First-principles data

compound  space group  system  method  remark  highest-frequency Γ mode without LO–TO splitting [1/cm]  lab value
indium monosulfide (InS)  P6̄m2  -  SevenNet-0+D3(BJ) (machine-learned potential)  without LO-TO splitting  305  InS (Pnnm): highest zone-centre phonon = 317.6 cm⁻¹ (single crystal, 300 K, Raman scattering)
tungsten disulfide (WS₂)  -  two-dimensional structure, biaxially strained in plane by -0.8%  r2SCAN  without LO-TO splitting  441  -
GaPt₇  Fm3̄m  -  GFN1-xTB (tight binding)  without LO-TO splitting  167  -
RuNi  P4/mmm  keeping the RuIr lattice  SevenNet-l3i5 (machine-learned potential)  without LO-TO splitting  101  -
CoNi3Sn8  P4/mmm  -  SevenNet-l3i5 (machine-learned potential)  without LO-TO splitting  130  -
IrP₄  Immm  -  LDA  without LO-TO splitting  333  -
K2NiF4-type barium orthoplumbate  -  -  vdW-DF-C09  without LO-TO splitting  589  -
Cs₂SiBrI₅  I4mm  -  PET-OMAD-S (machine-learned potential)  without LO-TO splitting  308  -
CdHgZnTe3  P3m1  -  PET-MAD-S 1.6 (machine-learned potential)  without LO-TO splitting  181  -
In₃GaP₄  P4̄3m  uniaxial strain ∥ [110]: -3%  PBE  without LO-TO splitting  325  -
SrSnTi₂O₆  P4mm  -  MACE-MPA-0 (machine-learned potential)  doubtful: it relaxed to a cell whose proportions differ from the given one's by over 8%; without LO-TO splitting  851  -
LaY2TiO6  P3m1  -  MACE-MPA-0 (machine-learned potential)  without LO-TO splitting  496  -
BiSbSeTe2  -  sheet, +1% biaxial strain in its plane  PBE  without LO-TO splitting  162  -
TaNbC  P3̄m1  -  MACE-MPA-0 (machine-learned potential)  without LO-TO splitting  564  -
Ag2BeSiO4  Pc  -  MACE-MPA-0 (machine-learned potential)  without LO-TO splitting  911  -
Ca2HfZrO6  Fm-3m  -  PBEsol  without LO-TO splitting  896  -
SiSn  Pmma  uniaxial strain ∥ [010]: -3%  WC  without LO-TO splitting  411  -
Mg₃BiH₃  Pm3̄m  -  PBEsol  without LO-TO splitting  561  -
MgLi₃  P6₃/mmc  -  PBEsol  without LO-TO splitting  350  -
Ca₂LaTaN₄  I4̄m2  -  PET-OMat-S (machine-learned potential)  without LO-TO splitting  616  -
PbFI  -  two-dimensional structure, biaxially strained in plane by +1.5%  SevenNet-l3i5 (machine-learned potential)  without LO-TO splitting  249  -
wurtzite InAs  P63mc  -  GFN1-xTB (tight binding)  without LO-TO splitting  232  InAs (P63mc): highest zone-centre phonon = 217.2 cm⁻¹ (nanostructure, 78 K, Raman scattering)
ScTaNb₂Mn₂  Imm2  -  SevenNet-0 (machine-learned potential)  without LO-TO splitting  249  -
B2 MgAg  Pm-3m  +1.5% biaxial strain in the (111) plane, other dimensions held  vdW-DF-C09  without LO-TO splitting  225  -